Computed values

PBEsol gives As2HgK4 (R-3m) an atomic volume of 37 Å3/atom. Measurements on As2HgK4 (R-3m) find a volume of 37.93 Å³/atom (diffraction).
PBEsol gives cubic perovskite CaHfO3 (P = 3 GPa) an atomic volume of 13 Å3/atom.
PET-MAD-S 1.6 (machine-learned potential) predicts that InN2Sc (C2/m) (uniaxial strain ε = -1.2% along [001]) has an atomic volume of 12 Å3/atom.
r2SCAN+D3(BJ)-ATM gives NaNdS2 (R-3m) (+1% (0001) biaxial strain) an atomic volume of 24 Å3/atom.
MACE-MPA-0 (machine-learned potential) gives AlAsGaP (Pm) an atomic volume of 22 Å3/atom.
PBEsol gives BrCl3K4 (R-3m) (+3% (0001) biaxial strain) an atomic volume of 32 Å3/atom.
PET-OMat-S (machine-learned potential) predicts that Ag7Cd (Cmmm) has an atomic volume of 18 Å3/atom.
GFN1-xTB (tight binding) predicts that GeSi (Pmm2) has an atomic volume of 23 Å3/atom.